Measurements on Hf0.5Ti0.5O2 (orthorhombic, Pbcn) find an optical gap of 3.42 eV (film, annealed, indirect allowed transition, XPS Hf:Ti 0.38:0.62, optical absorption). Within r2SCAN, ordered Hf0.5Ti0.5O2 (space group I41/a, #88) is found to have a computed band gap Eg of 3.70 eV. Within PBEsol, the (111) surface of Co3Au (space group Pm-3m) (6.3 Å film) is found to have a computed band gap Eg of 0.00 eV. Measurements on bulk LaH2 (Fm-3m) find a band gap of 0 eV (a metal, no gap). Within revPBE+D3(BJ), a fluorite-type LaH2(110) slab (space group Fm-3m, #225) (5.9 Å film) is found to have a computed band gap Eg of 0.00 eV. Within HSE06, an In3P2As(11-20) slab (space group P3m1, #156) (8.3 Å film) is found to have a computed band gap Eg of 1.89 eV. Within r2SCAN+D3(BJ), InGaS2 (space group R3m) is found to have a computed band gap Eg of 1.36 eV. ordered InSe0.5S0.5 (space group P63mc, #186) was studied in HSE06@PBE, where its computed band gap Eg equals 1.22 eV. wulfenite (PbMoO4) (space group I41/a) was studied in r2SCAN, where its computed band gap Eg equals 2.96 eV. ordered Ge0.5Si0.5O2 (space group P321, #150) was studied in HSE06, where its computed band gap Eg equals 5.60 eV. When Si0.5Ge0.5 (alloy, amorphous) is measured, the optical gap is 1.43 eV (film, hydrogenated a-Si,Ge:H, about 50 at.% Ge, magnetron sputtered, Tauc plot). an ordered Si0.5Ge0.5(100) slab (space group Pmma, #51) (7.9 Å film, hydrogen-capped) was studied in HSEsol, where its computed band gap Eg equals 1.85 eV. Within r2SCAN+D3(BJ), a Zn3Si2GeN6(10-10) slab (space group P31m, #157) (4.7 Å film) is found to have a computed band gap Eg of 1.25 eV. In experiments on bulk KNi2Se2 (I4/mmm), the band gap is 0 eV (a metal, no gap). Within LDA, a KNi2Se2(101) slab (space group I4/mmm, #139) (11.1 Å film) is found to have a computed band gap Eg of 0.00 eV. Within r2SCANh, Ta2AsPO10 (space group C2, #5) is found to have a computed band gap Eg of 5.01 eV. A (11-20) surface slab of VB2 (about 8 Å thick) was studied in WC, where its computed band gap Eg equals 0.00 eV. a Co2FeAl(110) slab (space group P4/mmm, #123) (8.1 Å film) was studied in rVV10, where its computed band gap Eg equals 0.00 eV. Within optB88-vdW, PbSiCl6 (space group C2, #5) is found to have a computed band gap Eg of 2.96 eV. As measured, GaTe0.5Se0.5 (alloy, monoclinic, C2/m) has a band gap of 1.8 eV (nanostructure, photoluminescence). ordered GaTe0.5Se0.5 (space group P-3m1, #164) was studied in PBE+D3, where its computed band gap Eg equals 0.38 eV.